First-principles data

GAM run on K2Li2ThS4(010) (C2/m), 4.1-Å-thick slab finished: calculated minimum direct band gap = 2.521 eV
HSE run on ilmenite-type ZnSnO3 (R-3), (10-11) surface, 13.1 Å film finished: calculated minimum direct band gap = 3.005 eV; vs observed: bulk ZnSnO3 (R-3): band gap 3.7 eV (powder, optical absorption)
HSE12s run on SbAlTe3 (P21/m), (010) surface, 8.1 Å film finished: calculated minimum direct band gap = 1.702 eV
SG4 run on ScTaCo2Bi2(010) (Pmn21), 8.6-Å-thick slab (remark: doubtful: the gap is so narrow that the bands may be crossed or inverted) finished: calculated minimum direct band gap = 0.159 eV
HSE run on CaRu2O6 (P-31m), (11-20) surface, 5.2 Å film finished: calculated minimum direct band gap = 0.727 eV
r2SCAN+D3(BJ) run on ScBiSb2Se6 (Cm), sheet, 1 layer finished: calculated minimum direct band gap = 1.636 eV
r²SCAN run on BaAl2S4(100) (I422), 15.3-Å-thick slab finished: calculated minimum direct band gap = 3.889 eV; vs observed: bulk BaAl2S4 (cubic, Pa-3): band gap 4.1 eV
HSE run on YWN3 (Ama2) finished: calculated minimum direct band gap = 2.740 eV
HISS run on CaCdPH(11-20) (P63mc), 4.2-Å-thick slab finished: calculated minimum direct band gap = 3.164 eV
HSE run on YInGaN3(100) (P21), 10.6-Å-thick slab finished: calculated minimum direct band gap = 2.573 eV
HSE run on CdAlAsSe(11-20) (R3m), 8.2-Å-thick slab finished: calculated minimum direct band gap = 2.471 eV
HSE12+SOC run on Ca2Ta2O7(110) (C2/m), 5.4-Å-thick slab finished: calculated minimum direct band gap = 5.893 eV
HISS run on In2Al3P4Sb(010) (Cm), 4.1-Å-thick slab finished: calculated minimum direct band gap = 2.912 eV
rVV10 run on Bi2Sb2S3Te3 (Pm) finished: calculated minimum direct band gap = 0.363 eV
HISS+SOC run on Rb2Pt3S4 (Fmmm), (110) surface, 5.5 Å film finished: calculated minimum direct band gap = 1.345 eV
MS0 run on K2Ag2GeSe4 (Fddd), (010) surface, 10.2 Å film finished: calculated minimum direct band gap = 1.798 eV
GGA-PBEsol run on BaV2O6 (P21/c) finished: calculated minimum direct band gap = 2.223 eV
HSE run on MgCd2Sn2Se5(11-20) (R3m), 8.1-Å-thick slab finished: calculated minimum direct band gap = 1.389 eV
HSE run on LiBaP (P-6m2) finished: calculated minimum direct band gap = 1.371 eV
HSE12s run on RbNbCl6 (R-3m), (11-20) surface, 9.6 Å film finished: calculated minimum direct band gap = 3.522 eV
HSE run on LaSbO4(001) (C2/c), 6.1-Å-thick slab finished: calculated minimum direct band gap = 3.802 eV
HSEsol run on Pb6Se5Te (P-3m1), (10-10) surface, 3.8 Å film finished: calculated minimum direct band gap = 1.279 eV
HSEsol run on Pb3SnO6(11-20) (R-3), 8.9-Å-thick slab (remark: doubtful: the cells may differ in a second way, such as a distortion that only some of them made, so their differences needn't come from the stated change) finished: calculated minimum direct band gap = 2.228 eV
sX-LDA run on BaTeO4(001) (P21/c), 20.3-Å-thick slab finished: calculated minimum direct band gap = 4.062 eV
HSE run on MgPb2Se3 (P-3m1) finished: calculated minimum direct band gap = 0.953 eV
HSE run on Ca2AlNbO6 (P21/c), (010) surface, 5.4 Å film finished: calculated minimum direct band gap = 4.716 eV
HSE run on Ge5Si(10-10) (P-62m), 11.9 Å film with H-terminated surfaces finished: calculated minimum direct band gap = 1.795 eV, γ (relative to bulk and molecular H2) = 0.306 J/m2
WC run on RaPo (Fm-3m) finished: calculated minimum direct band gap = 1.367 eV
HISS+SOC run on InGa4P4As (Cm), (010) surface, 7.9 Å film finished: calculated minimum direct band gap = 2.384 eV
HSEsol run on MgCd2Se2Te(11-20) (P3m1), 6.6-Å-thick slab finished: calculated minimum direct band gap = 2.535 eV
rMS-RPBEl run on Ca2MgS3 (Immm) finished: calculated minimum direct band gap = 3.660 eV
OFR2 run on SrCdAsI (R-3m) finished: calculated minimum direct band gap = 0.850 eV